Calculations on ZrScGdSrS6 (space group Pmc2_1) with a learned potential, on a structure that the potential relaxed and DFT didn't yield a volume after relaxation with a machine-learning interatomic potential instead of DFT of 21.49 Å³/atom, a MLFF formation energy E_form of the MLFF-optimised structure without DFT re-optimisation of -2.141 eV/atom and a machine-learned force field energy above the hull of competing phases (MLFF-optimised geometry, not optimised by DFT) of 74 meV per atom. With r²SCAN+rVV10, we obtain for MnVP (space group P-62m) a B0 of 170 GPa. Calculations on Zr8BiTe15 (space group Cm) with r²SCAN yield a G-modulus of 15 GPa and an elastic modulus of 35 GPa. With r²SCAN+rVV10, we obtain for Bi2NaKSe4 (space group P2/m) a shallow-donor binding energy in the hydrogenic effective-mass approximation of 3.9 meV, an orbit radius of a donor electron in the hydrogenic model of 53.6 Å and a total (electronic + ionic) dielectric constant ε0 for screening of a point charge of 36.3. With r²SCAN, we obtain for the (100) surface of Ho3Pt2 (space group P4/mbm) a γ_surf of 1.21 J/m^2. With r²SCAN, we obtain for Bi2Ca5O2 (space group Imma) a mass density of 4.82 g/cm³, a decomposition energy ΔEd (compound minus competing phases) of 70 meV per atom and an E_coh of 4.29 eV/atom. With r²SCAN+rVV10, we obtain for BeCdAgBS4 (space group I-4) a G-modulus of 33 GPa and an elastic modulus of 88 GPa. With r²SCANh, we obtain for Zn5HfV5BO21 (space group P1) a total magnetic moment per atom of 0.00 Bohr magnetons per atom. Calculations on H at an interstitial site in GaCo5 (space group P4/mmm) with r²SCAN yield a relaxation volume of one H interstitial of 2.8 Å³, a change in total cell magnetisation on addition of one hydrogen atom of -0.10 Bohr magnetons and a decrease in total magnetic moment on adding one H atom of 0.10 Bohr magnetons. With r²SCAN, we obtain for OsFe3Mn3N7(14-50) (space group R3) (slab: large) a N adsorption energy (r2SCAN) of 1.33 eV, an O adsorption energy (r2SCAN) of 0.93 eV and an E_ads(N) − E_ads(O) (r2SCAN) of 0.40 eV. Experimentally, HfO2 (Pbca) has a volume of 11.04 Å³/atom (diffraction). With r²SCAN, at 300 K with vibrations, we obtain for orthorhombic-I HfO2 (space group Pbca) a vibrationally corrected r²SCAN volume at 300 K of 11.14 Å³/atom. Calculations on Bi16Ge2Si10O49 (space group P1) with HSEsol yield a formation energy per atom of -1.96 eV/atom. Calculations on In2SbSe2 (space group R-3m) with r²SCAN+rVV10 yield a computed E_gap of 0.32 eV. With r²SCAN+rVV10, we obtain for RuSn5Cd6Cu11SiTe18Se6 (space group P1) a B0 of 54 GPa. Calculations on ReMo5Si2 (space group P4mm) with GGA-PBEsol yield a G-modulus of 142 GPa and an elastic modulus of 363 GPa. With LDA, we obtain for Pd2V4C3 (space group C2/m) a G-modulus of 129 GPa and an elastic modulus of 330 GPa. Calculations on BiSc2ZrS2 (space group P-3m1) with r²SCAN yield a formation energy per atom of -1.47 eV/atom. Calculations on Pt3Ge (space group I4/mcm) with r²SCAN yield a total magnetic moment per atom of 0.00 Bohr magnetons per atom. With the study of doping limits (r²SCAN+rVV10, against HSE06's band edges), we obtain for chalcopyrite-type BeSiP2 an EF − EV at the p-type doping limit of -0.01 eV and a depth of the n-type pinning level below the bottom of the conduction band of -0.37 eV. With LDA, we obtain for Li4Sn (space group I4/m) a total magnetic moment per atom of 0.00 Bohr magnetons per atom. Calculations on WNH3O3 (space group Pc) with HSE yield a computed direct gap Eg^dir of 3.42 eV. Calculations on CaHg2Cd2O5HCl (space group C2/m) with HSE06+D3 yield a formation energy per atom of -1.24 eV/atom. With r²SCAN, we obtain for TiNiBa2O6 (space group R3m) a G-modulus of 72 GPa and an elastic modulus of 183 GPa. Calculations on Pb4Au3NiSc4 (space group I-42m) with r²SCAN yield a formation energy per atom of -0.63 eV/atom.